{"compound": "Al2 Hf1 Ta1", "space_group": "Cmmm", "method": "r2SCAN", "remark": "without LO-TO splitting", "top zone-centre optical mode [cm^-1]": 329}
{"compound": "N1 V2 Zr1", "space_group": "P4/nmm", "system": "lattice fixed to that of ZrTa2N", "method": "PBEsol", "DOS near EF (about ±0.2 eV) [states/eV per atom]": 0.968}
{"compound": "BaPbF6", "space_group": "R-3", "system": "+2.25% shear strain between [1-100] and [0001]", "method": "HSE06", "theoretical bandgap [eV]": 5.4}
{"compound": "Al2TaC3", "space_group": "P-3m1", "method": "PBEsol", "DOS near EF (about ±0.2 eV) [states/eV per atom]": 0.301, "Voigt–Reuss–Hill shear modulus [GPa]": 114.7, "E_Hill [GPa]": 295.0, "elastic tensor component C11 [GPa]": 421.4, "elastic tensor component C12 [GPa]": 137.5, "elastic tensor component C13 [GPa]": 141.3}
{"compound": "Na2WO2F4", "space_group": "C2/m", "method": "PBEsol", "average volume per atom [Å^3/atom]": 15, "measured": "Na2WO2F4 (Pbcn): volume = 13.99 Å³/atom (diffraction)"}
{"compound": "Al2 Cu3 Ta1", "space_group": "P4/mmm", "method": "optPBE-vdW", "minimum optical phonon frequency ω_min at the Γ point (imaginary modes negative) [cm^-1]": 97.05}
{"compound": "Nb10FeCo", "space_group": "I4/mmm", "method": "BLYP", "total magnetic moment per atom [μ_B/atom]": 0.1}
{"compound": "Zr2Te3SeCl4", "space_group": "Cm", "system": "+1.5% shear strain between [100] and [010]", "method": "PBEsol", "remark": "doubtful: it relaxed to a cell whose proportions differ from the given one's by over 8%", "strain-induced change in total energy [meV/atom]": 0.477, "tangential stress [GPa]": 0.364}
{"compound": "ordered PbMnS1.5Te0.5", "space_group": "Pm", "method": "r2SCAN+rVV10", "remark": "not the ground state; doubtful", "directionally averaged hole effective mass (harmonic mean) [mₑ]": 0.389}
{"compound": "Fe2 Hg1 Y3", "space_group": "P4/mmm", "method": "HISS", "remark": "not the ground state; doubtful", "K0 [GPa]": 64}
{"compound": "MgHg4O5", "space_group": "I-4", "method": "HSE06", "formation enthalpy [eV/atom]": -0.6}
{"compound": "ordered Ga0.5In0.5S", "space_group": "R3m", "method": "PBEsol", "calculated density [g/cm³]": 5.175, "avg. NN distance rNN [Å]": 2.611, "lattice constant a [Å]": 3.573, "cell parameter along the c axis [Å]": 21.65, "avg. NN distance at the Ga site (6 neighbors) [Å]": 2.469}